Q: What does PBEsol give for La5InSe4 (I4/m) (-1% uniaxial strain along [110])?
A: The computed band gap is 0.00 eV.

Task: estimate the PBEsol result for monoclinic ZnCd4STeSe3 (C2) (+0.8% uniaxial deformation along [010]).
Answer: volume 27.2 Å³ per atom

Q: What does PET-OMat-S (machine-learned potential) give for hexagonal CaSb (P63/mmc) (+4.5% equibiaxial strain in (0001))?
A: The volume is 33.9 Å³ per atom.

Task: estimate the SCAN result for hexagonal Hf2MgB6 (P6/mmm) (constrained to the MgTi2B6 lattice).
Answer: density of states within about 0.2 eV of the Fermi level 0.135 states/eV per atom

Q: What does WC give for In3O (P6322)?
A: The density of states within about 0.2 eV of the Fermi level is 0.223 states/eV per atom.

Task: estimate the HSE06 result for rhombohedral Al7Sb5As2 (R3m) (at p = 3 GPa).
Answer: computed band gap 1.26 eV

Q: What does PET-OMat-S (machine-learned potential) give for cubic AlNiMoTa (F-43m)?
A: The volume is 14.9 Å³ per atom.

Task: estimate the vdW-DF-C09 result for monoclinic GaAl3Sr2Se8 (Pm) (remark: doubtful: it includes the strain energy of another functional's geometry).
Answer: energy of formation -1.29 eV per atom

Task: estimate the PBEsol result for monoclinic ZnPb2NSb (P21/m).
Answer: density 8.516 g/cm³, mean distance to the nearest neighbour 2.375 Å, lattice constant a 6.453 Å, lattice constant b 3.640 Å, lattice constant c 10.54 Å and β of the conventional cell 104.2 °

Task: estimate the optPBE-vdW result for monoclinic Pt4CoFe3 (C2/m) (remark: doubtful: it includes the strain energy of another functional's geometry).
Answer: energy of formation -0.17 eV per atom

Task: estimate the r²SCAN-L result for tetragonal GaSc5Te4 (I4/m) (at p = 2 GPa).
Answer: density of states within about 0.2 eV of the Fermi level 0.515 states/eV per atom

Task: estimate the HSE06+D3 result for monoclinic PS2 (C2).
Answer: mean distance from the P site to its 3 nearest neighbours 2.123 Å

Task: estimate the PET-OMat-S (machine-learned potential) result for monoclinic AlLaSe2 (Cm).
Answer: bulk modulus 52 GPa

Task: estimate the G0W0+BSE result for MgZnGa2Al2O8 (Imm2) (-1.5% biaxial strain in the (001) plane).
Answer: reflectance at 589 nm 8.991 % and refractive index at 589 nm 1.857

Q: What does PET-OMAD-S (machine-learned potential) give for monoclinic Sc2In3N5 (C2/m) (+1% uniaxial deformation along [001])?
A: The energy relative to the unstrained cell is 1.115 meV/atom and the uniaxial stress, positive in tension is 3.001 GPa.

Task: estimate the PBEsol result for tetragonal GaCd2CuS4 (I-42m) (-0.5% uniaxial deformation along [001]).
Answer: volume 21.4 Å³ per atom

Experiment gives unstrained SnCa2O4 (Pbam) a band gap of 5.05 eV.
Q: What does MS-B86bl give for orthorhombic SnCa2O4 (Pbam) (-1.5% equibiaxial strain in (010))?
A: The computed smallest direct gap is 3.274 eV.

In the lab, unstrained ULi6O6 (R-3m) shows a volume of 11.35 Å³/atom (diffraction).
Q: What does r²SCAN give for rhombohedral ULi6O6 (R-3m) (+1% equibiaxial strain in (0001))?
A: The volume is 11.6 Å³ per atom.

Q: What does HSE06 give for cubic PtMgLiAs (F-43m)?
A: The bulk modulus is 101 GPa.

Q: What does LDA give for monoclinic HfS2Br2 (C2/m)?
A: The computed band gap is 1.52 eV.

Q: What does LAK give for cubic RhHfSr2O6 (Fm-3m) (at p = 10 GPa)?
A: The density of states within about 0.2 eV of the Fermi level is 0.496 states/eV per atom.

Q: What does PBEsol give for cubic NbTaCaBaO6 (F-43m) (+3% uniaxial deformation along [001])?
A: The volume is 13.4 Å³ per atom.

Task: estimate the r²SCAN result for monoclinic Al4Ga2P3As3 (Cm).
Answer: hole mass (harmonic mean over directions) 0.265 m_e

Q: What does HSE06 give for Ba4ZnCuF12 (C2/m)?
A: The net moment is 0.06 μB per atom.